[rMS-RPBEl] LaIr2GaSi (I4mm): DOS within ~0.2 eV of EF = 0.420 states/eV per atom
[rev-vdW-DF2] PAt3 (R-3), +1.5% biaxial strain in the (0001) plane: harmonic average of the effective mass of holes over crystal directions = 0.729 m₀
[PBEsol+SOC] GdPt3Ge (P4mm): DOS within ~0.2 eV of EF = 0.474 states/eV per atom, highest spin magnetic moment among all atomic sites = 6.730 μB, largest magnitude of the atomic orbital moment μL = 0.064 μB
[HSE06] Y2Ni2Zn (Immm), +2.25% shear strain between [100] and [010]: calculated band gap = 0.0 eV
[MN12-SX] Mg2CoAs2O8 (P-1): total magnetic moment per atom = 0.2 Bohr magnetons per atom
[r2SCAN] ZrTi6Sn4 (R-3m), (0001)-plane biaxial strain: -1%: cell parameter a = 5.648 Å, unit-cell edge length c = 22.67 Å, D_calc = 6.786 g/cc, mean nearest-neighbor separation = 2.808 Å, minimum distance from Ti to its nearest neighbors = 2.761 Å, longest Ti bond length in the first coordination shell = 3.183 Å
[PET-MAD-S 1.6 (machine-learned potential)] Pd4Zn3Ag2 (Immm): K0 = 118 GPa
[PET-OMat-S (machine-learned potential)] Co2AuCu2In (P3m1): volume per atom = 14 Å^3/atom
[PBEsol] Ba2IrO4 (I4/mmm), (001)-plane biaxial strain: +2%, cell clamped out of plane: DOS within ~0.2 eV of EF = 0.583 states/eV per atom, energy relative to the unstrained structure = 11.52 meV atom⁻¹, mean in-plane stress σ∥ (positive = tensile) = 6.121 GPa
[r2SCAN] WTi2IrO8 (Cmm2), at 20 GPa: cell parameter a = 6.484 Å, lattice parameter b = 6.504 Å, unit-cell edge length c = 5.759 Å, D_calc = 8.202 g/cc, mean nearest-neighbor separation = 1.908 Å, minimum distance from Ti to its nearest neighbors = 1.861 Å
[SevenNet-l3i5+D3(BJ) (machine-learned potential)] 3R-WS2 (R3m): volume per atom = 17 Å^3/atom; vs expt.: volume 17.74 Å³/atom (diffraction)
[PBEsol] BaMgC2N4 (R-3m): volume per atom = 15 Å^3/atom
[r2SCAN] chalcopyrite-type CuPN2, -1.6% uniaxial strain parallel to [001]: harmonic average of the effective mass of holes over crystal directions = 2.119 m₀, median of the energy distribution of optical transitions = 8.482 eV, energy relative to the unstrained structure = 1.682 meV atom⁻¹, uniaxial stress σ (positive in tension) = -3.388 GPa
[MS-B86bl] NbC2 (P6/mmm), lattice fixed to that of NbB2: DOS within ~0.2 eV of EF = 0.498 states/eV per atom, mean magnitude of the group velocity on the Fermi surface = 7.752 10⁵ m/s
[HSE06+D3(BJ)] 3R-NbS2 (R3m): E_f = -1.3 eV per atom; vs expt.: NbS2 (phase not stated): formation enthalpy -356 kJ/mol (298.15 K)
[PBEsol] RbNa2P (Pmmn): lowest zone-center optical phonon frequency (negative if imaginary) = 52.33 1/cm